First-principles data

crystal & space group & system & experiment & functional & remark & result \\
\hline
ordered Sn₀.₅Ge₀.₁₂₅Si₀.₃₇₅ & Pm & - & - & SevenNet-l3i5 (machine-learned potential) & - & E_f 0.12 eV per atom \\
Ba₂AlTaO₆ & Fm3̄m & Zn_Al, 1/4 substitution & - & r2SCAN meta-GGA & doubtful & total spin moment per cell 0.999 Bohr magnetons \\
Li₂VAlO₄ & Pmmn & - & - & r²SCAN+D3(BJ)-ATM & - & electron band mass 4.90 m0 \\
GaAl3N4 & P-43m & neutral Ga vacancy, 32-atom cell, from the pure elements & - & DFT (PBE) & doubtful: it includes the strain energy of another functional's geometry & E_f 7.05 eV \\
perovskite YTiO₃ & Pnma & - & ordered moment 0.753 μB (for Ti, the component along the 7.6 Å axis, at 2 K, by neutron diffraction, on a powder) & DFT (PBEsol) & - & electronic density of states near the Fermi level (within about 0.4 eV) 0.403 states/eV per atom; spin polarization around the Fermi energy 73.26 %; largest local magnetic moment (spin contribution) 0.796 Bohr magnetons \\
BiSbI₆ & R3 & nanosheet, 1L & - & PBE+D3 & doubtful: it includes the strain energy of another functional's geometry & E_f -0.64 eV per atom \\
MoN₂ & P6₃/mmc & Nb_Mo, 1/8 substitution & - & DFT (PBEsol) & - & unit cell dimension a 2.899 Å; c-axis lattice parameter 7.724 Å; ⟨dNN⟩ (dopant site, 6-fold coordination) 2.105 Å; change in cell volume per atom 0.993 % \\
ordered Sc₀.₇₅Ga₀.₂₅N & P4/mmm & - & - & r2SCAN meta-GGA & - & unit cell dimension a 3.151 Å; c-axis lattice parameter 8.835 Å \\
Ga₈Se₅Te₂S & - & nanosheet & - & MS2 & - & electron band mass 0.21 m0 \\
In₂AlGaS₆ & R3 & - & - & DFT (PBE) & - & calculated band gap Eg 0.68 eV \\
cubic InN(110) surface & - & 10.6 Å thick & - & DFT-LDA & doubtful: it includes the strain energy of another functional's geometry & surface formation energy 1.61 J m-2 \\
Zn2SSe & R3m & In substituting for Zn (next to 3 S and 1 Se), 1 in 14 & - & DFT-LDA & doubtful: the moment doesn't fit the electron count, so bands are partly filled on this k-mesh & total spin moment per cell 0.779 Bohr magnetons; largest local magnetic moment (spin contribution) 0.235 Bohr magnetons \\
Sn2SiGe3 & P3m1 & neutral O interstitial, 24-atom cell & - & DFT (PBEsol) & - & electronic density of states near the Fermi level (within about 0.4 eV) 0.067 states/eV per atom \\
PdNi₂ & I4/mmm & - & - & MACE-MPA-0 (machine-learned potential) & - & atomic volume 12.5 Å3/atom \\
ordered CdS₀.₆Se₀.₄ & R3m & Sb_Se (site 1 of 2), doped with 12.5% antimony & - & B3LYP & doubtful & total spin moment per cell 1 Bohr magnetons; largest local magnetic moment (spin contribution) 0.284 Bohr magnetons \\
PbCdS₂(101̄0) surface & R3̄m & 6.9 Å thick & - & PET-MAD-S 1.6 (machine-learned potential) & - & surface formation energy 0.49 J m-2 \\
Ga₂Al₂GeO₈ & C2/m & - & - & r2SCAN meta-GGA & - & hole effective mass (harmonic mean over directions) 2.936 m0 \\
Sn₄GeSeTe₄ & Cm & neutral Geᵢ, 30-atom supercell, referenced to the pure elements & - & LAK & doubtful: it includes the strain energy of another functional's geometry & E_f 3.16 eV \\
AgTlSe2 & R3m & - & - & DFT (PBEsol) & - & electronic density of states near the Fermi level (within about 0.2 eV) 0.283 states/eV per atom; mean magnitude of the group velocity on the Fermi surface 3.342 10⁵ m/s \\
scheelite-type PbWO4 & I41/a & - & - & LAK & - & electron band mass 1.04 m0 \\
AgSe & F4̄3m & neutral Va_Ag, 32-atom supercell & - & r2SCAN meta-GGA & - & electronic density of states near the Fermi level (within about 0.4 eV) 0.809 states/eV per atom \\
CaCN₂(112̄0) surface & R3̄m & 7.4 Å thick & - & r2SCAN meta-GGA & - & IP 4.72 eV \\
FeCo₅(112̄0) surface & P6̄m2 & 4.9 Å thick & - & DFT (PBEsol) & - & net spin moment 1.91 μ_B/atom \\
Co₂AgCu₄(100) surface & C2/m & 10.5 Å thick & - & PET-OMat-S (machine-learned potential) & - & surface formation energy 1.81 J m-2 \\
VMnB₂ & Amm2 & - & - & DFT-LDA & doubtful: it includes the strain energy of another functional's geometry & E_f -0.69 eV per atom \\
ordered InAs₀.₅Sb₀.₅(112̄0) surface & P3m1 & 8.9 Å thick & InAs0.5Sb0.5 (alloy, zinc blende, F-43m): band gap 0.11 eV (film, 5 K, magneto-infrared transmission) & DFT (PBEsol) & - & calculated Eg^dir 0.965 eV \\
HfZrSi₂O₈ & Pm & - & - & DFT (PBE) & - & unit cell dimension a 5.436 Å; b-axis length 3.634 Å; c-axis lattice parameter 6.891 Å \\
MoRu(112̄0) surface & P6̄m2 & 8.2 Å thick & - & DFT (PBE) & - & electronic density of states near the Fermi level (within about 0.2 eV) 0.973 states/eV per atom \\
Sn₂Si₃Ge₅C₁₀ & C2 & - & - & DFT (PBE) & - & atomic volume 12.5 Å3/atom \\
CuNi & P4/mmm & (110) surface, 5.3 Å film & - & DFT (PBEsol) & - & electron work function 4.95 eV \\
Ti₂TaW₃ & P3m1 & - & - & DFT-LDA & doubtful: it includes the strain energy of another functional's geometry & E_f -0.06 eV per atom \\
InAlAsSb & P3m1 & Sn_Sb, 1/9 substitution & - & DFT (PBEsol) & doubtful: it includes the strain energy of another functional's geometry & ΔE_sub 0.52 eV \\